Simulation summary

At the B3LYP level, In2BiSbS6 (Pmn21) shows a calculated lowest direct band-gap energy E_dir of 2.596 eV.
At the DD-r2SCANH level, LaZrTaO₆ (P-31c, No. 163) (on the lattice of LaTiTaO6) shows a calculated lowest direct band-gap energy E_dir of 6.980 eV.
According to DD-RSH-CAM, Ba₂CaSeO₆ (Fm-3m, No. 225) has a calculated lowest direct band-gap energy E_dir of 5.986 eV.
At the evGW0@r2SCAN level, MgB₂GeN₄ (I-42m, No. 121) (-1.2% uniaxial strain along [100]) shows a calculated lowest direct band-gap energy E_dir of 4.695 eV.
At the LC-ωPBE level, antifluorite Li₂Te (Fm-3m, No. 225) shows a calculated lowest direct band-gap energy E_dir of 8.641 eV.
At the TM level, MgScNO (P4/mmm, No. 123) shows a calculated lowest direct band-gap energy E_dir of 0.954 eV.
At the DSH+SOC level, Lu₄N₂O₃ (C2/m, No. 12) shows a calculated lowest direct band-gap energy E_dir of 4.060 eV.
According to HSEsol, CdPb₄Te₅ (I4/mmm, No. 139) has a calculated lowest direct band-gap energy E_dir of 1.243 eV and a direction-averaged hole mass m_h (harmonic mean) of 0.143 mₑ.
According to WC, ordered Ga₀.₂₅Al₀.₇₅P₀.₅As₀.₅ (Pmm2, No. 25) has a calculated lowest direct band-gap energy E_dir of 1.377 eV.
According to GGA-PBEsol, Li₂HfBr₂I₄ (C2/m, No. 12) has a calculated lowest direct band-gap energy E_dir of 2.086 eV.
According to HISS+SOC, InGa₂Al₃As₆ (P3m1, No. 156) has a calculated lowest direct band-gap energy E_dir of 1.449 eV.
Experiment gives unstrained CuBS2 (I-42d) a band gap of 3.61 eV (powder, UV-Vis diffuse reflectance). According to HSE03, chalcopyrite CuBS₂ (+3% biaxial strain in the (110) plane, other dimensions held) has a calculated lowest direct band-gap energy E_dir of 2.740 eV.
At the HSE06+D3(BJ) level, Sb₄Se₃ (Pnma, No. 62) (at 0.5 GPa) shows a calculated lowest direct band-gap energy E_dir of 1.772 eV.
According to SOGGA, CsLiPtF₆ (P312, No. 149) has a calculated lowest direct band-gap energy E_dir of 2.724 eV.
At the HSE level, AlBNP (Pmc2₁, No. 26) (+3% biaxial strain in the (100) plane, other dimensions held) shows a calculated lowest direct band-gap energy E_dir of 1.800 eV.
According to HSE06+D3, AuS₂Cl (C222₁, No. 20) has a calculated lowest direct band-gap energy E_dir of 1.909 eV.
At the HSE level, BeCN₂ (I-4m2, No. 119) (+3% biaxial strain in the (001) plane) shows a calculated lowest direct band-gap energy E_dir of 5.520 eV.
According to LDA, MgTlP (P4/nmm, No. 129) (remark: doubtful: it relaxed to a cell whose proportions differ from the given one's by over 8%) has a calculated lowest direct band-gap energy E_dir of 0.565 eV.
At the HSE level, Sr₂CaPbTe₄ (P2/m, No. 10) (+1.5% uniaxial strain along [001]) shows a calculated lowest direct band-gap energy E_dir of 2.803 eV, an energy relative to the unstrained structure of 1.182 meV/atom and a uniaxial stress (+ tensile, − compressive) of 0.714 GPa.
Experiment gives Si (Cmcm) a smallest direct gap of 1.51 eV (single crystal, optical absorption). According to HSE, open-framework Si (Si24) (Cmcm) has a calculated lowest direct band-gap energy E_dir of 1.093 eV.
According to HSE, ordered ZnS₀.₅Se₀.₅ (I-42d, No. 122) (-0.5% biaxial strain in the (110) plane) has a calculated lowest direct band-gap energy E_dir of 2.766 eV, an energy relative to the unstrained structure of 0.434 meV/atom and a half-trace of the in-plane stress tensor (compression negative) of -0.650 GPa.
At the GW (G0W0@r2SCAN) level, CaPbF₆ (Fm-3m, No. 225) (at 8 GPa) shows a calculated lowest direct band-gap energy E_dir of 8.238 eV.
At the HSE03 level, Y₂AgP₂O (C2/m, No. 12) shows a calculated lowest direct band-gap energy E_dir of 0.309 eV.
At the HSE level, half-Heusler ScPdSb shows a calculated lowest direct band-gap energy E_dir of 1.481 eV.